According to DFT-LDA, TiGaAlGe (#129) has a magnetic moment of 0.00 μB per atom. According to r2SCAN meta-GGA, Ta2Fe3Si (#194) has a shear modulus of elasticity of 126 GPa and an E-modulus of 313 GPa. According to r2SCAN meta-GGA, K2MgBeP2 (Ibam) has a magnetic moment of 0.00 μB per atom. At the r2SCAN meta-GGA level, TKP (#62) shows a shear modulus of elasticity of 15 GPa and an E-modulus of 40 GPa. According to r2SCAN meta-GGA, MgRu16Zn2Si (#12) has a volumetric mass density of 10.77 g/cm^3, a decomposition energy ΔEd (compound minus competing phases) of 107 meV/atom, a cohesive energy of 5.51 eV atom⁻¹ and a total density of states (TDOS) at EF of 0.71 per eV per atom. According to r2SCAN+U+rVV10, MoSiO5 (#62) has a shear modulus of elasticity of 38 GPa and an E-modulus of 92 GPa. At the r2SCAN meta-GGA level, a (310)-oriented surface of Sc2MgCu2 (#127) shows a specific surface energy of 1.42 J m⁻². At the r2SCAN meta-GGA level, Ti4Pb2C2O (P-3m1) shows a magnetic moment of 0.00 μB per atom. According to r2SCAN meta-GGA, La4N3F (#166) has an enthalpy of formation of -1.93 eV atom⁻¹. According to r2SCAN+rVV10, In7GaP8 (F-43m) has a calculated Eg of 1.02 eV. At the r2SCAN meta-GGA level, a (10-10)-oriented surface of Y3Ru4Al12 (#194) shows a ΔE_ads of undissociated N2 at the r²SCAN level of -1.38 eV. At the r2SCAN meta-GGA level, Y3InAs2Te2 (#156) shows a volumetric mass density of 5.66 g/cm^3, a decomposition energy ΔEd (compound minus competing phases) of 36 meV/atom, a cohesive energy of 4.59 eV atom⁻¹ and a total density of states (TDOS) at EF of 0.09 per eV per atom. At the r2SCAN meta-GGA level, HfNi15Cu14H16 (P4) shows a magnetic moment of 0.00 μB per atom. At the r2SCAN meta-GGA level, Cs2CaMgCl6 (Fm-3m) shows an electronic dielectric permittivity εel (r2SCAN meta-GGA) of 2.78. According to r2SCAN meta-GGA, Co4Ga (#2) has a shear modulus of elasticity of 66 GPa and an E-modulus of 178 GPa. At the HSE06 hybrid DFT level, BiCu2SbS4 (P21/c) shows a calculated Eg of 1.43 eV. According to r2SCAN meta-GGA, Tm2TeO6 (#150) has an enthalpy of formation of -2.84 eV atom⁻¹. According to r2SCAN meta-GGA, Zn6O5F2 (#119) has a magnetic moment of 0.00 μB per atom. According to r2SCAN meta-GGA, Cu4ZnAl (#38) has a magnetic moment of 0.00 μB per atom. At the r2SCAN+rVV10 level, a (10-1)-oriented surface of Rb7SrCe3GdS12 (#3) (remark: may be polar) shows a specific surface energy of 0.46 J m⁻². According to r2SCAN meta-GGA, PdPt3Pb4 (#11) has a volume of 21.4 Å³ per atom. According to HSE06 hybrid DFT, SrSmInSeS3 (#62) (remark: 4f levels left out) has a calculated Eg of 3.08 eV. According to HSE06 hybrid DFT, LiHf2N3 (P-3m1) has a calculated Eg (direct) of 3.73 eV and a calculated band gap with SOC of 2.87 eV. According to r2SCAN+rVV10, mercury(II) selenide (#15) has a volume of 26.8 Å³ per atom. Experimentally, HgSe (F-43m) has a volume of 28.07 Å³/atom (diffraction).